Calculated properties

intermetallic Ta4NbMo7 [No. 139] by BEEF-vdW => volume 16.7 Å³/atom
Ga4AlP2N2Sb [No. 44] by r2SCAN-L (remark: doubtful: the cell and its end members may not have kept one structure) => energy of mixing from Ga4AlP4Sb and Ga4AlN4Sb in the Imm2 structure 58.28 meV/atom
ZrGe2 (zirconium digermanide) [No. 11] by r2SCAN+SOC => volume 18.2 Å³/atom [expt.: ZrGe2 (Cmcm): volume 17.78 Å³/atom (diffraction)]
tantalum molybdenum nitride Ta5MoN6 [No. 174] by N12 (remark: doubtful) => density of states within about 0.4 eV of the Fermi level 0.300 states/eV per atom
BaPdGeSi2 [I4mm] by GGA-PBEsol => resistivity times mean free path, ρλ (in the basal plane) 14.04 10⁻¹⁶ Ω m², resistivity times mean free path, ρλ (along c) 25.57 10⁻¹⁶ Ω m², Poisson's ratio (Hill average) 0.262, longitudinal speed of sound in a polycrystal 4.911 km/s, transverse speed of sound in a polycrystal 2.790 km/s, elastic Debye temperature 340.6 K
intermetallic ZrHfAg [No. 129], in the unit cell of ZrTaAg by HSE => density of states within about 0.2 eV of the Fermi level 0.944 states/eV per atom
intermetallic MgSn2 [No. 12] by r2SCAN+D3(BJ)-ATM => formation energy 0.05 eV/atom
intermetallic NiBi2 [No. 12], external pressure of 1.5 GPa by r²SCAN => density of states within about 0.2 eV of the Fermi level 0.433 states/eV per atom